Calculated properties

At the BLYP level, La4IrSe2S in P2/m shows an electronic density of states near the Fermi level (within about 0.4 eV) of 0.709 states/eV per atom.
At the AM05 level, Cl_B in Mg2Rh5GaB2 in P4/mbm (1 out of 8) shows an electronic density of states near the Fermi level (within about 0.4 eV) of 0.314 states/eV per atom.
At the SOGGA level, Co3Al in Fm-3m shows an electronic density of states near the Fermi level (within about 0.4 eV) of 1.197 states/eV per atom, a spin polarisation in the vicinity of the Fermi level of -65.53 % and a maximum local spin moment of 1.724 μB.
At the AM05 level, Ga substituting for Al in CaCu2AlS4 in I-42m (1 in 4) shows an electronic density of states near the Fermi level (within about 0.4 eV) of 0.361 states/eV per atom.
At the r²SCAN+rVV10 level, Pb_Ta in D022 TaPd3 in I4/mmm (1 out of 9) shows an electronic density of states near the Fermi level (within about 0.4 eV) of 0.378 states/eV per atom.
At the DFT-LDA level, neutral Al_Ti (15-fold site) in Ti3AlO in Cmcm (calculated in a cell of 30 atoms) shows an electronic density of states near the Fermi level (within about 0.4 eV) of 0.640 states/eV per atom.
At the DFT-LDA level, TiV in P4/nmm shows an electronic density of states near the Fermi level (within about 0.4 eV) of 1.606 states/eV per atom.
At the r²SCAN+SOC level, neutral Va_Ga (6-fold site) in SrZn3Ga9 in P-1 (calculated in a cell of 26 atoms) shows an electronic density of states near the Fermi level (within about 0.4 eV) of 0.341 states/eV per atom.
According to MS0, tetragonal spinel ZnV2O4 (remark: not the ground state) has an electronic density of states near the Fermi level (within about 0.4 eV) of 0.456 states/eV per atom, a spin polarisation in the vicinity of the Fermi level of 99.96 % and a maximum local spin moment of 1.854 μB. As measured, it has an ordered moment of 0.65 μB (for V, 1.8 K, neutron powder diffraction).
According to r²SCAN, Ga_Si in Sr5Ge2Si in I4/mcm (1 out of 4) has an electronic density of states near the Fermi level (within about 0.4 eV) of 0.579 states/eV per atom.
According to EV93, CrFeCo2 in C2/m has an electronic density of states near the Fermi level (within about 0.4 eV) of 1.288 states/eV per atom.
At the r²SCAN level, P_As (site 4 of 4) in In5Al2N3As4 in R3m (dopant: P, 8.33%) shows an electronic density of states near the Fermi level (within about 0.4 eV) of 0.070 states/eV per atom.